Computed values

Q: What does HSE06 hybrid DFT give for Cs2KRbPt2C4 in Cm (remark: without LO-TO splitting)?
A: The highest Γ-point phonon frequency is 1890 cm-1.

Task: estimate the PBEsol+SOC result for GaYGe$_{2}$ in P4/mmm.
Answer: calculated band gap 0.00 eV

Q: What does r2SCAN meta-GGA give for MoCaSrBaO$_{6}$ in F$\bar{4}$3m?
A: The volume is 14.4 Å3/atom.

Q: What does DD-RSH-CAM give for Mg3N2 in P63/mmc?
A: The calculated band gap is 2.90 eV.
Measurements on Mg3N2 (Ia-3) find a band gap of 2.8 eV.

Task: estimate the r2SCAN meta-GGA result for CdCu$_{2}$GeSSe$_{3}$ in Cm.
Answer: minimum optical phonon frequency ω$_{min}$ at the Γ point (imaginary modes negative) 50.13 cm-1

Q: What does DFT (PBEsol) give for Y3In2Al in P4/mmm (remark: without LO-TO splitting)?
A: The highest Γ-point phonon frequency is 240 cm-1.

Task: estimate the r2SCAN meta-GGA result for Ni2In2SnSb in P-4m2.
Answer: electron-phonon resistivity at 300 K 16.0 micro-ohm cm

Q: What does DFT (PBEsol) give for Al$_{3}$InMg$_{2}$O$_{8}$ in R$\bar{3}$m?
A: The isotropic shear modulus μ (Hill approximation) is 86.44 GPa, the modulus of elasticity (Hill average) is 222.1 GPa, the elastic stiffness c11 is 301.1 GPa, the elastic stiffness c12 is 108.9 GPa and the elastic stiffness c13 is 93.36 GPa.

Q: What does DFT (PBEsol) give for β-MoSi$_{2}$?
A: The elastic stiffness c44 is 148.8 GPa, the VRH Poisson's ratio is 0.210, the longitudinal wave velocity of the polycrystalline aggregate is 8.258 km/s, the shear sound speed (polycrystalline) is 5.002 km/s and the Θ$_{D}$ (elastic) is 695.6 K.
When MoSi2 (I4/mmm) is measured, the Poisson's ratio is 0.15 (single crystal, ultrasonic pulse echo at room temperature) and the Debye temperature is 684 K.

Q: What does HSE06 hybrid DFT give for AlPd$_{2}$La in R$\bar{3}$m?
A: The calculated band gap is 0.00 eV.

Q: What does r2SCAN meta-GGA give for Zn$_{2}$CaSr$_{3}$N$_{3}$Cl$_{3}$ in Cm?
A: The Θ$_{D}$ (elastic) is 321.1 K.

Q: What does PBEsol on HSE06 bands with spin–orbit coupling give for ordered Sc$_{0.5}$In$_{0.5}$N in P$\bar{4}$m2 (+0.75% uniaxial strain along [001])?
A: The 300 K electron mobility averaged over x, y and z is 679.5 cm² V⁻¹ s⁻¹, the electron mobility along the stress direction at room temperature is 555.7 cm² V⁻¹ s⁻¹, the mean electron mobility transverse to the applied stress at room temperature is 741.4 cm² V⁻¹ s⁻¹, the directionally averaged hole mobility at room temperature is 43.17 cm² V⁻¹ s⁻¹, the 300 K mobility of holes in the loading direction is 50.85 cm² V⁻¹ s⁻¹ and the μ$_{p}$ (⊥ stress, avg., 300 K) is 39.32 cm² V⁻¹ s⁻¹.

Q: What does r2SCAN meta-GGA give for Ga$_{3}$Ru$_{2}$ in I4/mmm?
A: The formation energy from the elements is -0.35 eV/atom.

Task: estimate the N12 result for ZnRbKSe$_{2}$ in Ima2.
Answer: isotropic shear modulus μ (Hill approximation) 9.81 GPa, modulus of elasticity (Hill average) 25.33 GPa, ω$_{max}$(Γ) of the simulation cell 214.4 cm-1, VRH Poisson's ratio 0.291, longitudinal wave velocity of the polycrystalline aggregate 2.977 km/s and shear sound speed (polycrystalline) 1.615 km/s

Task: estimate the DFT (PBEsol) result for Ta3In in P4/mmm.
Answer: density of states within about 0.2 eV of the Fermi energy 0.542 states/eV per atom, mean Fermi speed 3.870 10⁵ m/s, isotropic shear modulus μ (Hill approximation) 80.22 GPa, modulus of elasticity (Hill average) 208.0 GPa, elastic stiffness c11 256.3 GPa and elastic stiffness c12 152.8 GPa

Q: What does DFT (PBEsol) give for Al$_{2}$Ti$_{5}$ in C2/m (at 12 GPa)?
A: The volume is 14.8 Å3/atom.